Calculated properties

| Crystal | Space group | System | Theory | Remark | Result | experimental value |
|---|---|---|---|---|---|---|
| Ba3Ta2O7 | I4/mmm | neutral O vacancy (site 3 of 3), 24-atom cell | DFT (LDA) | - | density of states within about 0.4 eV of the Fermi level 0.345 states/eV per atom | - |
| Ti4C3Bi | R-3m | (11-20) surface plane, t_film = 6.3 Å | DFT-PBEsol | - | surface energy 2.45 J/m2 | - |
| L10 CoPt | - | - | DFT-HSE06 | doubtful: the cells may be in different spin or electronic states, so their differences needn't come from the stated change | density of states within about 0.4 eV of the Fermi level 0.421 states/eV per atom; spin polarisation near the Fermi level -50.13 %; largest spin moment on one atom 2.363 μB | ordered moment 1.7 μB (for Co, on a powder) |
| Mg4Ag5Bi | P4/mmm | point defect Pb_{Bi}, 1 of 4 replaced | DFT-HSE06 | doubtful | density of states within about 0.4 eV of the Fermi level 0.232 states/eV per atom | - |
| ScRh2CoB | P4/mmm | point defect Mn_{Rh}, 1 of 12 replaced | DFT (LDA) | doubtful: it includes the strain energy of another functional's geometry | substitution energy 1.28 eV | - |
| Ba2ZnSi2SO6 | P1 | middle pair | DD-r2SCANH | - | calculated widest gap near the Fermi level 6.286 eV; calculated gap between filled and empty levels 6.286 eV | - |
| NiAs-type AuSn | - | point defect Li_{Au}, 1 of 16 replaced | DFT-PBEsol | doubtful | density of states within about 0.4 eV of the Fermi level 0.323 states/eV per atom | - |
| MnPdTe4 | - | (010)-oriented slab, ~8 Å thick ({11-20} of the parent hexagonal lattice), outermost Mn replaced by Cd | DFT-PBEsol | - | magnetic moment 0.20 μB/atom | - |
| quaternary Heusler CrFeCoGa | F-43m | Mo substituting for Cr, 1 in 8 | DFT (LDA) | doubtful: it includes the strain energy of another functional's geometry | substitution energy -0.02 eV | - |
| ZrS2IBr | P-1 | - | HSE06+D3 | - | lattice constant a 6.946 Å; lattice constant b 7.024 Å; lattice constant c 7.497 Å; density 4.091 g/cm³; mean distance to the nearest neighbour 2.464 Å; mean spacing of the layers 6.850 Å | - |
| CaScTaIr2 | I-4m2 | (100) surface plane, t_film = 4.3 Å | DFT (LDA) | - | calculated band gap 0.00 eV | - |
| LiScNiSi | F-43m | point defect Li_{Si}^0, 32-atom host supercell, chemical potentials taken from the elemental phases | DFT (LDA) | doubtful: it includes the strain energy of another functional's geometry | formation energy 3.26 eV | - |
| BaInAs | Pnma | - | DFT-PBEsol | - | density of states within about 0.4 eV of the Fermi level 0.222 states/eV per atom | - |
| Y4Bi3 | I-43d | point defect Bi_{Y}^0, 28-site supercell | LAK | - | density of states within about 0.4 eV of the Fermi level 0.790 states/eV per atom | - |
| pyrochlore Y2V2O7 | - | point defect In_{V}, 1 of 8 replaced | DFT-HSE06 | doubtful: the run may have ended in a false, metastable or unconverged electronic or spin state | density of states within about 0.4 eV of the Fermi level 0.095 states/eV per atom; spin polarisation near the Fermi level 100 % | - |
| TaVMo | - | (100)-oriented slab, thickness ≈ 8 Å, indices referred to the ordered cell, Nb substituted for the outermost V | DFT-HSE06 | - | work function 3.93 eV | - |